Simulation summary

At the DFT (LDA) level, a (0001)-oriented slab of BaPb₃ (ca. 14 Å thick, outermost lead exchanged for antimony) shows a density of states N(E) averaged over approximately E_F ± 0.2 eV of 0.607 states/eV per atom.
At the DFT-PBEsol level, K2Cd2F2Br3Cl (Pm) shows an average electron effective mass of 0.42 m₀.
At the DFT-PBEsol level, ZnSn₄ (C2/c) shows a density of states N(E) averaged over approximately E_F ± 0.4 eV of 0.477 states/eV per atom.
According to PET-MAD-S 1.6+D3(BJ) (machine-learned potential), the (001) face of MgNb₂S₄ (Pnnm) (film 6.7 angstroms in thickness) has a γ_surf of 1.8 J/m².
According to r2SCAN+D3(BJ), Ba4As2S (Fd-3m) (remark: doubtful: it includes the strain energy of another functional's geometry) has a ΔE_f of -1.5 eV/atom.
At the DFT (r2SCAN) level, Ta replacing Ti (Ta(Ti)) in HfTiSe₄ (P2/m) (site fraction 1/4) (remark: doubtful: it includes the strain energy of another functional's geometry) shows a ΔE_sub of 1.2 eV.
According to hybrid DFT (HSE06), a neutral Mg vacancy (site 1 of 3) in Mg3CdZn3O7 (Cm) (28-atom cell) has a theoretical occupied-unoccupied gap of 0.886 eV and a maximum site-projected spin moment of 0.497 Bohr magnetons.
According to SevenNet-l3i5 (machine-learned potential), AlSiS₃ (P3̄1m) has an isotropic shear modulus μ (Hill approximation) of 38.82 GPa, a Hill Young's modulus E_H of 96.16 GPa, a single-crystal elastic constant C11 of 151.1 GPa, a single-crystal elastic constant C12 of 51.83 GPa, a single-crystal elastic constant C13 of 24.67 GPa and a single-crystal elastic constant C33 of 81.70 GPa.
At the DFT-PBEsol level, Au₄Sn₂Bi₃ (C2/m) shows a cell volume per atom of 24 A^3/atom.
According to DFT (r2SCAN), K₇RbPd₄S₄Se₄ (P1) has a cell volume per atom of 26 A^3/atom.
At the M06-2X level, CrPS4 (C2/m) shows a theoretical E_gap of 4.7 eV. In experiments on it, the optical gap is 1.4 eV (optical absorption edge).
According to HSE12, Sr2SbBr (R-3m) has a theoretical E_gap of 1.9 eV.
According to r2SCAN+SOC, P substituting for C (site 4 of 5) in Ti3VWC5 (R3m) (1 in 20) has a density of states N(E) averaged over approximately E_F ± 0.4 eV of 0.281 states/eV per atom.
According to HSE06+D3, a 2D sheet of In₆Ga₂TeSe₇ (Cm) (N = 2 layers) (remark: doubtful) has an ionization energy of 5.9 eV.
According to DFT-PBEsol, the (11-20) surface of MgSnCoF6 (P312) (10.6 Å film) has an E_vac − E_CBM of 4.7 eV.
At the DFT (LDA) level, TiMo₃C₂N₂ (P6̄m2) shows a density of states N(E) averaged over approximately E_F ± 0.4 eV of 0.526 states/eV per atom.